Computed values

Crystal  Symmetry  Case  Method  Remark  Result  experiment
Cu₂Ta  Fmmm  -  hybrid DFT (HSE06)  -  theoretical band-gap energy 0.00 eV  -
Sc8S5O7  C2  -  MACE-MPA-0 (machine-learned potential)  -  lowest optical phonon frequency at Γ (imaginary shown as negative) -105.1 cm⁻¹  -
ordered Cs₀.₂Na₀.₈H  C2/m  -  SOGGA  -  average electron effective mass 0.71 mₑ  -
LaPtNiSn  R3m  -  r2SCAN+rVV10  -  mean density of states in a window of roughly ±0.2 eV centred on E_F 0.559 states/eV per atom; average Fermi velocity 4.992 10⁵ m/s  -
Al₃CuNiY₃Zn  P-6  -  PET-OMat-S (machine-learned potential)  -  formation energy -0.53 eV/atom  -
Cl₄InNa₂Tl  P2/m  lattice fixed to that of Na₂TlInBr₄  hybrid DFT (HSE06)  -  theoretical minimum direct band gap 4.082 eV  -
Cd₂InN₄P  Pmn2₁  -  DFT (r2SCAN)  -  ρ_calc 6.609 g/cm3; average distance from each atom to its closest neighbor 1.860 Å; unit cell dimension a 6.474 Å; b lattice parameter 6.011 Å; lattice parameter c 5.510 Å; mean bond length between the Cd site and its 4 nearest neighbours 2.249 Å  -
CaTe  F-43m  at 1.5 GPa  r2SCAN+rVV10  -  average volume per atom 41.9 Å3/atom  CaTe (Fm-3m) at ambient pressure: volume 31.93 Å³/atom (diffraction)
ordered Mg₀.₅Hg₀.₅Se  C2/m  -  DFT (PBEsol)  without LO-TO splitting  highest-frequency Γ mode without LO–TO splitting 254 cm⁻¹  -
AlAsPSc  P3m1  -  WC  -  formation energy -0.67 eV/atom  -
ilmenite-type magnesium metagermanate  R-3  uniaxially strained by +0.5% along [0001]  hybrid DFT (HSE06)  -  theoretical minimum direct band gap 6.048 eV  unstrained MgGeO3 (Pbca): optical gap 5.68 eV (polycrystal, 295 K, diffuse reflectance)
ordered CuAl₀.₅In₀.₅Se₀.₅S₀.₅Te  P1  -  DFT (r2SCAN)  -  average electron effective mass 0.13 mₑ  -
AlBaNiPd  R3m  -  DFT (LDA)  -  mean density of states in a window of roughly ±0.2 eV centred on E_F 0.509 states/eV per atom; average Fermi velocity 4.411 10⁵ m/s  -
ordered Si₀.₅Ge₀.₅  P3m1  -  hybrid DFT (HSE06)  -  theoretical minimum direct band gap 1.471 eV  -
PdAl2  Fm-3m  -  hybrid DFT (HSE06)  -  mean density of states in a window of roughly ±0.2 eV centred on E_F 0.328 states/eV per atom; average Fermi velocity 12.53 10⁵ m/s  -
FGeNSnSr₆  F-43m  lattice fixed to that of Sr₆SnPbNF  SevenNet-0+D3(BJ) (machine-learned potential)  -  lowest optical phonon frequency at Γ (imaginary shown as negative) -31.29 cm⁻¹  -
CSi₃W₄  Fmm2  -  DFT (r2SCAN)  -  Si–neighbour distance averaged over the 6 closest atoms 2.479 Å  -
In₂RbSe₄Tl  P-6m2  -  SevenNet-0 (machine-learned potential)  -  average volume per atom 29.2 Å3/atom  -
cubic indium(III) nitride  -  biaxial ε_∥ = -4.5%, (110) plane  GFN1-xTB (tight binding)  -  average volume per atom 16.6 Å3/atom  unstrained InN (P63mc): volume 15.39 Å³/atom (diffraction)
CuF₄Mg  P2₁/c  -  DFT (r2SCAN)  without LO-TO splitting  highest-frequency Γ mode without LO–TO splitting 554 cm⁻¹  -
InPt₃Sb  P-6m2  -  hybrid DFT (HSE06)  -  theoretical band-gap energy 0.00 eV  -
CrMoTi₂  Fm-3m  -  DFT (LDA)  not the ground state  net magnetization 0.59 μ_B/atom  -
Ba4FeCuO6  C2/m  -  DFT (r2SCAN)  without LO-TO splitting  highest-frequency Γ mode without LO–TO splitting 607 cm⁻¹  -
As₄BeGeMnSi  I-4  -  HSE03  -  average volume per atom 21.4 Å3/atom  -
BaZrO₃ (BZO)  I4/mcm  sheared by +3% between the [110] and [001] axes  DFT (PBEsol)  -  static dielectric constant ε_0 53.8  unstrained BaZrO3 (Pm-3m): static permittivity 43 (ceramic, at 1 MHz)
GaPO₄ (gallium orthophosphate)  Cmcm  lattice fixed to that of GaVO₄  DFT (r2SCAN)  -  average distance from each atom to its closest neighbor 1.612 Å; mean bond length between the P site and its 4 nearest neighbours 1.563 Å  -
BeHg2Zn2Te5  R3m  -  hybrid DFT (HSE06)  -  theoretical minimum direct band gap 1.133 eV  -
SrLaPt2Ga2  P-3m1  -  hybrid DFT (HSE06)  -  formation energy -1.00 eV/atom  -
cubic boron phosphide  -  uniaxially strained by +1% along [110]  BLYP  -  average volume per atom 12.2 Å3/atom  unstrained BP (F-43m): volume 11.77 Å³/atom (diffraction)
Ag₃Au₃Ca₂Ga₄  Imm2  -  DFT (PBEsol)  -  K_0 88 GPa  -
BaSrSc2Se6  Cm  on the lattice of BaSrSc2Te6  hybrid DFT (HSE06)  -  theoretical band-gap energy 2.99 eV  -
CuCNS  P63mc  -  r2SCAN+D3(BJ)  -  average volume per atom 16.6 Å3/atom  CuCNS (Pbca): volume 16.53 Å³/atom (diffraction)